Calculated properties

According to PET-OMAD-S+D3(BJ) (machine-learned potential), Ga7P4As2Sb (R3m) has an elastic tensor component C44 of 33.11 GPa.
At the MACE-MPA-0 (machine-learned potential) level, hexagonal ordered In0.5Al0.5O (P6_3/mmc, No. 194) shows an elastic tensor component C44 of 40.90 GPa.
At the MACE-MPA-0 (machine-learned potential) level, SrEuCuO4 (I4mm) shows an elastic tensor component C44 of 62.40 GPa.
According to SevenNet-0 (machine-learned potential), rhombohedral ScGa2AlO6 (R3, No. 146) has an elastic tensor component C44 of 75.13 GPa, a ν_VRH of 0.316, a speed of sound (longitudinal, polycrystalline) of 7.805 km s⁻¹, a polycrystalline transverse sound velocity of 4.050 km s⁻¹ and a Debye temperature from elastic constants of 623.3 K.
At the GGA-PBE level, In2BPAs2 (I-4m2) (remark: doubtful) shows an elastic tensor component C44 of 42.75 GPa, a ν_VRH of 0.290, a Vickers hardness predicted by an empirical model of 4.959 GPa, a speed of sound (longitudinal, polycrystalline) of 4.656 km s⁻¹, a polycrystalline transverse sound velocity of 2.532 km s⁻¹ and a Debye temperature from elastic constants of 296.7 K.
At the PET-OMat-S (machine-learned potential) level, trigonal InGa2Sb3 (P3m1, No. 156) shows an elastic tensor component C44 of 20.17 GPa.
According to SevenNet-l3i5 (machine-learned potential), CeLaTa2Te2 (P4mm) has an elastic tensor component C44 of 1.90 GPa.
At the GGA-PBEsol level, GaLuO3 (R3) shows an elastic tensor component C44 of 43.24 GPa.
According to PET-OMat-S (machine-learned potential), SnPb3C2Ge2 (P3m1) has an elastic tensor component C44 of 25.89 GPa.
At the rigid-ion Morse (force field) level, Mg4GeSiO8 (P3m1) shows an elastic tensor component C44 of 59.34 GPa.
At the MACE-MPA-0 (machine-learned potential) level, Ge5Si7 (P3m1) shows an elastic tensor component C44 of 39.55 GPa, a ν_VRH of 0.261, a Vickers hardness predicted by an empirical model of 6.820 GPa, a speed of sound (longitudinal, polycrystalline) of 6.237 km s⁻¹, a polycrystalline transverse sound velocity of 3.544 km s⁻¹ and a Debye temperature from elastic constants of 421.6 K.
According to PET-OMat-S (machine-learned potential), tetragonal In6NSb5 (P-4m2, No. 115) has an elastic tensor component C44 of 25.00 GPa, a ν_VRH of 0.308, a Vickers hardness predicted by an empirical model of 2.797 GPa, a speed of sound (longitudinal, polycrystalline) of 3.438 km s⁻¹, a polycrystalline transverse sound velocity of 1.812 km s⁻¹ and a Debye temperature from elastic constants of 189.6 K.
According to MACE-MPA-0 (machine-learned potential), rhombohedral Mg2TiSiO6 (R3, No. 146) has an elastic tensor component C44 of 77.11 GPa, a ν_VRH of 0.264, a speed of sound (longitudinal, polycrystalline) of 8.851 km s⁻¹, a polycrystalline transverse sound velocity of 5.015 km s⁻¹ and a Debye temperature from elastic constants of 776.0 K.
At the SevenNet-0+D3(BJ) (machine-learned potential) level, trigonal ordered GaTe0.5Se0.25S0.25 (P3m1, No. 156) shows an elastic tensor component C44 of 7.48 GPa and a ν_VRH of 0.307.
According to PET-OMat-S (machine-learned potential), SnGe (P3m1) has an elastic tensor component C44 of 22.02 GPa, a ν_VRH of 0.254, a Vickers hardness predicted by an empirical model of 3.720 GPa, a speed of sound (longitudinal, polycrystalline) of 3.770 km s⁻¹, a polycrystalline transverse sound velocity of 2.165 km s⁻¹ and a Debye temperature from elastic constants of 229.8 K.
According to CHGNet 0.3.0 (machine-learned potential), tetragonal ordered Sr0.5Ca0.5AlO3 (P4/mmm, No. 123) has an elastic tensor component C44 of 41.29 GPa, a ν_VRH of 0.333, a speed of sound (longitudinal, polycrystalline) of 6.872 km s⁻¹, a polycrystalline transverse sound velocity of 3.436 km s⁻¹ and a Debye temperature from elastic constants of 517.5 K.
At the SevenNet-l3i5 (machine-learned potential) level, tetragonal Ba2TiWO6 (P4/mmm, No. 123) shows an elastic tensor component C44 of 66.56 GPa, a ν_VRH of 0.303, a speed of sound (longitudinal, polycrystalline) of 5.883 km s⁻¹, a polycrystalline transverse sound velocity of 3.127 km s⁻¹ and a Debye temperature from elastic constants of 433.1 K.
At the PET-OMat-S (machine-learned potential) level, hexagonal ordered W0.5Mo0.5Co3 (P-6m2, No. 187) shows an elastic tensor component C44 of 115.9 GPa.
At the PET-OMat-S (machine-learned potential) level, rhombohedral ordered GaP0.625As0.25Sb0.125 (R3m, No. 160) shows an elastic tensor component C44 of 37.66 GPa, a ν_VRH of 0.238, a Vickers hardness predicted by an empirical model of 6.143 GPa, a speed of sound (longitudinal, polycrystalline) of 5.121 km s⁻¹, a polycrystalline transverse sound velocity of 3.002 km s⁻¹ and a Debye temperature from elastic constants of 350.3 K.
According to PET-MAD-S 1.6 (machine-learned potential), trigonal Zr6CN5 (P-3m1, No. 164) has an elastic tensor component C44 of 168.1 GPa, a ν_VRH of 0.229, a speed of sound (longitudinal, polycrystalline) of 7.516 km s⁻¹, a polycrystalline transverse sound velocity of 4.456 km s⁻¹ and a Debye temperature from elastic constants of 636.1 K.
According to WC, tetragonal In3P2Sb (I-4m2, No. 119) has an elastic tensor component C44 of 32.54 GPa, a ν_VRH of 0.304, a Vickers hardness predicted by an empirical model of 3.915 GPa, a speed of sound (longitudinal, polycrystalline) of 4.246 km s⁻¹, a polycrystalline transverse sound velocity of 2.254 km s⁻¹ and a Debye temperature from elastic constants of 245.1 K.
At the GGA-PBEsol level, Si2CGe (P-4m2) shows an elastic tensor component C44 of 93.13 GPa.
According to GGA-PBEsol, bcc niobium has an elastic tensor component C44 of 17.77 GPa, a m.p. of 2661 K, a ν_VRH of 0.423, a speed of sound (longitudinal, polycrystalline) of 5.028 km s⁻¹, a polycrystalline transverse sound velocity of 1.839 km s⁻¹ and a Debye temperature from elastic constants of 239.6 K. As measured, it has a C44 of 29.3 GPa (single crystal, 298 K), a melting point of 2468 °C, or 2741 K (annealed), a Poisson's ratio of 0.38, a longitudinal speed of sound of 4.92 km/s (polycrystal, 293 K), a transverse speed of sound of 2.1 km/s (polycrystal, 293 K) and a Debye temperature of 277 K (calorimetric, low-temperature specific heat).
According to SevenNet-l3i5 (machine-learned potential), tetragonal HfVN2 (P4/mmm, No. 123) has an elastic tensor component C44 of 45.83 GPa, a ν_VRH of 0.366, a speed of sound (longitudinal, polycrystalline) of 6.264 km s⁻¹, a polycrystalline transverse sound velocity of 2.881 km s⁻¹ and a Debye temperature from elastic constants of 440.7 K.
According to LDA, trigonal Te (P3221) (remark: doubtful) has an elastic tensor component C44 of 51.06 GPa, a ν_VRH of 0.238, a speed of sound (longitudinal, polycrystalline) of 3.345 km s⁻¹, a polycrystalline transverse sound velocity of 1.962 km s⁻¹ and a Debye temperature from elastic constants of 206.2 K. Experimentally, it has a C44 of 32.7 GPa (single crystal), a Poisson's ratio of 0.33 (hexagonal), a longitudinal speed of sound of 2610 m/s, a transverse speed of sound of 1.41 km/s (polycrystal, 98% dense, ultrasonic pulse-echo) and a Debye temperature of 153 K (trigonal).
At the MACE-MPA-0 (machine-learned potential) level, rhombohedral LuSbO3 (R-3, No. 148) shows an elastic tensor component C44 of 33.27 GPa, a ν_VRH of 0.211, a speed of sound (longitudinal, polycrystalline) of 3.711 km s⁻¹, a polycrystalline transverse sound velocity of 2.245 km s⁻¹ and a Debye temperature from elastic constants of 291.1 K.
According to PET-OMAD-S (machine-learned potential), tetragonal Sc2YAlN4 (P4/mmm, No. 123) has an elastic tensor component C44 of 137.1 GPa, a ν_VRH of 0.192, a speed of sound (longitudinal, polycrystalline) of 8.896 km s⁻¹, a polycrystalline transverse sound velocity of 5.492 km s⁻¹ and a Debye temperature from elastic constants of 799.6 K.
According to SevenNet-l3i5 (machine-learned potential), tetragonal ordered WGe0.5Si0.5O4 (I-4, No. 82) has an elastic tensor component C44 of 61.70 GPa, a ν_VRH of 0.372, a speed of sound (longitudinal, polycrystalline) of 6.432 km s⁻¹, a polycrystalline transverse sound velocity of 2.903 km s⁻¹ and a Debye temperature from elastic constants of 448.5 K.
At the optB88-vdW level, tetragonal ordered GeS0.5Se0.5 (P4/mmm, No. 123) shows an elastic tensor component C44 of 30.80 GPa, a ν_VRH of 0.202, a speed of sound (longitudinal, polycrystalline) of 4.949 km s⁻¹, a polycrystalline transverse sound velocity of 3.026 km s⁻¹ and a Debye temperature from elastic constants of 353.7 K.
According to SevenNet-l3i5 (machine-learned potential), trigonal ordered Sn0.5Si0.5C (P3m1, No. 156) has an elastic tensor component C44 of 84.20 GPa.
According to WC, wurtzite InAs (P63mc) has an elastic tensor component C44 of 21.07 GPa.
At the SevenNet-0+D3(BJ) (machine-learned potential) level, Mg4Se3Te (P3m1) shows an elastic tensor component C44 of 14.93 GPa.